DFT results

PET-MAD-S 1.6 (machine-learned potential) run on SrCuSb [P6₃/mmc], uniaxial strain ε = +2% along [0001] finished: mean atomic volume = 26 Å^3/atom
rSCAN run on Sr2SnTiO6 [Pmm2] (remark: doubtful) finished: hole conductivity effective mass (directional harmonic mean) = 1.144 m0
LDA run on Pb2SeTe [P4/mmm] finished: mean atomic volume = 30 Å^3/atom
PBE run on Sc₂OsCo₂Ga₁₀ [P4/mbm] finished: formation energy per atom = -0.4 eV per atom
PBEsol run on IrPtCoAl₃ [P4mm], +1.6% [100] uniaxial strain, lateral dimensions fixed finished: mean density of states in a window of roughly ±0.2 eV centred on EF = 0.401 states/eV per atom, energy relative to the unstrained structure = 3.032 meV per atom, tension-positive uniaxial stress = 4.740 GPa
PBE run on LiCl (lithium chloride) [P6₃mc] finished: D_calc = 1.683 g/cm^3, avg. NN distance rNN = 2.385 angstrom, a-axis length = 3.924 angstrom, lattice constant c = 6.276 angstrom, Cl-site bond length averaged over the 4 nearest neighbours = 2.387 angstrom [experiment: LiCl (P63mc): a = 3.852, c = 6.118 Å (film, 223 K, powder X-ray diffraction); LiCl (rock-salt, Fm-3m): density = 2.07 g/cm³]
PET-OMat-S (machine-learned potential) run on Ag₃CuPd₂Sn₂ [Pm] finished: lowest optical phonon frequency at Γ (imaginary shown as negative) = 60.04 cm-1
PBE+D3 run on Ag₂CuAl [P3m1], uniaxial strain ε = +1.6% along [112̄0] finished: mean density of states in a window of roughly ±0.2 eV centred on EF = 0.206 states/eV per atom
GW (G₀W₀@PBE) run on GaAlSb₂ [P3m1] finished: calculated lowest direct band-gap energy E_dir = 0.739 eV
PBEsol run on TiSiO₄ (titanium orthosilicate) [I4₁md] finished: electron band mass = 1.88 m0
PBE+D3(BJ) run on GeSSe [P3m1] (remark: without LO-TO splitting) finished: maximum zone-center phonon frequency (no LO-TO splitting) = 349 cm-1
PBE run on Pb2Si3CGe4 [R3m] finished: mean atomic volume = 23 Å^3/atom
r2SCAN run on SnSi₃ [P3m1], at the lattice parameters of GeSi₃ finished: avg. NN distance rNN = 2.344 angstrom, Sn-site bond length averaged over the 4 nearest neighbours = 2.448 angstrom
PW91 run on cubic perovskite strontium ferrate(IV) [Pm3̄m], ferromagnetic (110) sheets with alternating magnetization finished: magnetic moment = 0.0 μB per atom [experiment: SrFeO3 (Pm-3m): saturation moment per atom = 0.7 μB (in a saturating field, 4 K, pulsed-field magnetization along [111])]
PBEsol run on NiAs-type PtSb [P63/mmc] finished: mean density of states in a window of roughly ±0.2 eV centred on EF = 0.457 states/eV per atom, mean Fermi velocity ⟨vF⟩ = 7.566 10⁵ m/s, directionally averaged bare plasma frequency = 6.470 eV, ωp (basal plane) = 6.572 eV, Drude plasma energy ħω_p along the c axis = 6.261 eV, orientationally averaged ρλ figure of merit = 10.53 10⁻¹⁶ Ω m²
LDA run on Zn₃SSe₂ [P3m1] finished: hole conductivity effective mass (directional harmonic mean) = 0.247 m0